Compound	Space group	observed	Functional	Volume [Å³/atom]
orthorhombic barium nickel fluoride	Cmc21, no. 36	volume 14.59 Å³/atom (296 K, diffraction)	revPBE+D3	15.2
karrooite (magnesium dititanate)	Cmcm, no. 63	volume 11.37 Å³/atom (diffraction)	HSEsol	11.1
marcasite-type ruthenium diantimonide	-	volume 21.05 Å³/atom (diffraction)	OFR2	21.1
cubic silicon nitride	-	Si3N4 (P63/m): volume 10.39 Å³/atom (150 K, diffraction)	HSEsol	8.1